{"compound": "3R-MoSe₂", "system": "sheet, 4 monolayers", "method": "HSE06@PBE", "remark": "doubtful", "VBM depth below vacuum [eV]": 4.89}
{"compound": "argutite (GeO₂)", "system": "(001) slab, film 8.7 angstroms in thickness", "method": "PBE+D3(BJ)", "VBM depth below vacuum [eV]": 7.03}
{"compound": "β-GaSe", "system": "sheet, 1-layer", "observed": "GaSe (P-6m2): ionisation energy = 5.4 eV (ultraviolet photoemission in ultrahigh vacuum)", "method": "HSE06@PBE", "VBM depth below vacuum [eV]": 6.32}
{"compound": "rutile MnO₂(001) slab", "system": "film 5.7 angstroms in thickness", "method": "PW91", "remark": "not the ground state", "VBM depth below vacuum [eV]": 5.72}
{"compound": "CsCl-type CsH(110) slab", "space_group": "Pm3̄m", "system": "film 21.8 angstroms in thickness", "method": "PBE+D3(BJ)", "VBM depth below vacuum [eV]": 2.80}
{"compound": "Rh2O3(II)-type In₂O₃(010) slab", "system": "film 5.5 angstroms in thickness", "observed": "In2O3 (Ia-3): ionisation energy = 8.15 eV", "method": "PBE0@PBE", "VBM depth below vacuum [eV]": 7.95}
{"compound": "zinc-blende ZnSe", "space_group": "F-43m", "system": "(110) surface, 12.0 Å film", "observed": "ionisation energy = 6.82 eV ((110) face)", "method": "PBEsol", "VBM depth below vacuum [eV]": 5.67}
{"compound": "SnSiGe(010) slab", "space_group": "Cm", "system": "film thickness: 4.2 Å, termination: H", "method": "r2SCAN", "VBM depth below vacuum [eV]": 5.16}